First-principles data

compound; space group; case; functional; remark; magnetic moment per atom [μ_B/atom]; expt.
Fe4Pt; I4/m; spins parallel; MGGAC; -; 2.36; -
Ba3Mn2O5; Immm; on the lattice of Ba3Cu2O5; r²SCAN; -; 0.71; -
AuF6NiRb2; Fm-3m; -; AM05; -; 0.10; -
Au2CoSn; F-43m; -; BEEF-vdW; -; 0.35; -
Ni2Co3; I4/mmm; on the lattice of Rh2Co3; PBEsol; -; 1.28; unstrained Co0.6Ni0.4 (alloy, Fm-3m): saturation moment per atom 1.33 μB
Cl6CsIrNi; P312; -; HLE17; -; 0.22; -
As2CrSe6; R3; (0001) biaxial strain, ε = +2.4%; LDA; doubtful: the run may have ended in a false, metastable or unconverged electronic or spin state; 0.00; -
CrRuIrGa; R3m; +1% uniaxial strain along [1-100]; r²SCAN; -; 0.00; -
Fe2Ni7; P-62m; (10-10) biaxial strain, ε = +2.4%; r²SCAN; -; 1.17; -
Ca2O6RhZn; C2/m; -; LDA; -; 0.20; -
Fe2Mn; C2/m; under uniaxial strain of -1.5% in the [010] direction; r²SCAN; -; 0.00; -
FePt2Zn; P4/mmm; under biaxial strain of +2.4% in the (001) plane, other dimensions fixed; PBEsol; -; 0.88; -
CoNi3; I4/mmm; -; HISS; -; 1.05; CoNi3 (alloy, Fm-3m): saturation moment per atom 0.9625 μB (magnetic induction)
CrInPt2; P4/mmm; (001) biaxial strain, ε = -1.2%; SCAN; -; 0.00; -
Cr4S8Sn; F-43m; parallel spins; WC; -; 0.88; -
Fe4Ir; I4/m; -; WC; -; 2.03; -
Fe2GaSi; P4/mmm; -; HSE06; -; 0.00; -
ScNb4Fe5; P4/mmm; -; vdW-DF2; -; 0.28; -
Co4Mn3Pb; P4/mmm; fixed Mn3Co4Ge cell; r²SCAN; -; 1.64; -
CoRu2Sc; P4/mmm; -; vdW-DF2; -; 0.26; -
BrCa2CrO3; P4/nmm; -; r²SCAN; not the ground state; 0.43; -
MnNiPd6S8; P2/m; under uniaxial strain of +1% in the [100] direction; PBEsol; -; 0.22; -
InPt2U; Fm-3m; -; PBEsol; not the ground state; 0.41; -
Co6SbSi; P4/mmm; under uniaxial strain of -1.5% in the [001] direction; PBEsol; -; 0.19; -
In3Pd2PtTi3; P-62m; uniaxial ε_[0001] = +3.6%, ε⊥ = 0; HSE06; -; 0.31; -
SnIrF6; R-3; on the lattice of PbIrF6; r²SCAN; -; 0.12; -
RbMoBr6; R-3m; -; AM05; -; 0.12; -
FeMgMnV; P42/mmc; -; PBEsol; doubtful; 0.50; -
Ni6PbZn; P-6m2; -; PBEsol; -; 0.12; -
KSmO2; R-3m; -; PBEsol; -; 1.25; -
Ag3HfRhTi; P4mm; -; v2-sregTM; -; 0.10; -
CrMg6; Fm-3m; -; MS-PBEl; not the ground state; 0.53; -